compound & space group & case & theory & remark & result & lab value \\
\hline
L12 TaRh$_{3}$ & Pm$\bar{3}$m & - & r²SCAN & - & net spin moment 0.00 Bohr magnetons per atom & - \\
BaSc$_{8}$Zr$_{31}$ & P$\bar{6}$m2 & - & r²SCAN & - & bulk elastic modulus 82 GPa & - \\
Sr$_{3}$Bi$_{2}$O$_{6}$ & R$\bar{3}$ & - & r²SCAN & - & theoretical electronic band gap 3.18 eV & - \\
K$_{2}$ZnZrSe$_{4}$ & Fddd & - & r2SCAN+rVV10 & - & D$_{calc}$ 3.76 g/cm3; cohesive energy (E$_{coh}$) 3.86 eV per atom & - \\
Na4Mn11O24 & P1 & - & r2SCAN+U & - & maximum local magnetic moment 2.59 μB; magnetization 0.24 T; magnetic energy difference ΔE = E$_{other}$ − E$_{FM}$ (lowest-energy other order) -6 meV per magnetic atom & - \\
Ti$_{2}$Sb$_{3}$S$_{4}$(001) surface & P$\bar{1}$ & - & r2SCAN+D4 & - & surface energy 0.14 J/m^2 & - \\
Li6MgZnP & P3m1 & - & r²SCAN & - & mean atomic volume 15.5 Å³ per atom & - \\
Mo$_{2}$Re$_{2}$O$_{13}$ & Cmc2$_{1}$ & - & r2SCAN+U+rVV10 & - & shear modulus of elasticity 35 GPa; modulus of elasticity in tension 81 GPa & - \\
Zn$_{7}$GeRuMo$_{15}$O$_{56}$ & P1 & - & r²SCAN & - & mean atomic volume 17.7 Å³ per atom & - \\
Sr3Al2O3(BO3)2 & P-3m1 & - & r²SCAN & - & net spin moment 0.00 Bohr magnetons per atom & - \\
ZrVSi & P4/nmm & - & r²SCAN & - & mean atomic volume 16.3 Å³ per atom & volume 16.41 Å³/atom (diffraction) \\
Co$_{2}$Pt$_{3}$ & I4/mmm & - & r²SCAN & - & mean atomic volume 13.8 Å³ per atom & - \\
TbYAs$_{2}$(110) surface & P4/mmm & - & r2SCAN+rVV10 & - & work function Φ 4.06 eV & - \\
Tm$_{2}$HfSb$_{6}$ & P$\bar{6}$2m & - & GGA-PBEsol & 4f moments left out & net spin moment 0.00 Bohr magnetons per atom & - \\
YbHf$_{6}$O$_{10}$N$_{2}$ & P1 & neutral N vacancy defect, in the nitrogen-rich limit & r²SCAN & - & energy of formation 4.11 eV & - \\
K3Al12O4N10 & I-42m & - & r2SCAN+rVV10 & - & mean atomic volume 14.4 Å³ per atom & - \\